Simulation summary

PBE+U run on EuPt4B [P6/mmm] finished: volume = 16.9 Å³ per atom [observed: volume = 16.94 Å³/atom (293 K, diffraction)]
r2SCAN+rVV10 run on ScBiFe2O6 [R3], magnetic moments reversed on every other (0001) plane finished: net moment = 0.00 μB per atom